crystal & symmetry & system & theory & volume per atom [A^3/atom] & experimental value \\
\hline
WMoO6 & Imma & at 1.5 GPa & rev-vdW-DF2 & 13.9 & - \\
anatase titanium dioxide & - & - & SCAN & 11.4 & volume = 11.17 Å³/atom (diffraction) \\